First-principles data

Crystal, Symmetry, Case, Theory, Remark, Result, lab value
Mn8Ru4Si3Ge, #215, -, SevenNet-l3i5 (machine-learned potential), -, volume 12 Å³/atom, -
AlSc4N5, #166, "neutral missing Al atom, 40-atom simulation cell, with respect to the elemental phases", MACE-MPA-0 (machine-learned potential), -, formation energy 6.8 eV, -
Sc2CO, R-3m, -, DFT-r2SCAN, -, density of states within about 0.2 eV of the Fermi level 0.032 states/eV per atom, -
MgIn(110) surface, #123, 18.3-Å-thick slab, WC, -, density of states within about 0.2 eV of the Fermi level 0.424 states/eV per atom, -
MgGeO3(100) surface, #12, 18.5-Å-thick slab, revPBE, -, ionization energy 7.6 eV, -
wurtzite CdTe(11-20) surface, #186, 11.5-Å-thick slab, SCAN, -, electron affinity 3.8 eV, CdTe (F-43m): electron affinity 4.5 eV (300 K)
Ga4SeS3, #156, "neutral Ga-on-Se antisite, biaxial ε_∥ = -0.8% on (0001), 32 atoms/cell", DFT (LDA), -, theoretical widest gap near the Fermi level 0.317 eV; theoretical gap between filled and empty levels 0.000 eV, -
ZnAl2O4 spinel, #227, -, DFT-PBEsol, -, volume 9 Å³/atom, volume 9.44 Å³/atom (diffraction)
Al2NP(11-20) surface, #156, 5.2-Å-thick slab, DFT-PBE, -, ionization energy 5.4 eV, -
4H-NbSe2, P-6m2, "sheet, 5 layers", MS2, -, work function 5.7 eV, NbSe2 (P63/mmc): work function 5.9 eV
CuPt-ordered InGaSb2(11-20) surface, -, 6.7-Å-thick slab, DFT (LDA), -, ionization energy 4.8 eV, -
Ga3PAsSb, #8, -, PET-OMAD-S (machine-learned potential), -, volume 23 Å³/atom, -
Si2GeSn, R3m, "(11-20) surface, 6.1 Å film, hydrogen-capped", revPBE, -, electron affinity 3.2 eV, -
Pt2Ga3(0001) surface, #164, 5.3-Å-thick slab, DFT-PBEsol, doubtful, density of states within about 0.2 eV of the Fermi level 0.293 states/eV per atom, -
CdMnZnTe3(010) surface, #44, 4.4-Å-thick slab, DFT (LDA), -, ionization energy 4.9 eV, -
AgI, I-4m2, "Te substituting for I, under +3% of biaxial strain in the (001) plane, 1 in 16", r²SCAN+D3(BJ), "doubtful: the moment doesn't fit the electron count, so bands are partly filled on this k-mesh", net spin moment of the cell 0.730 μB; largest spin moment on one atom 0.129 μB, -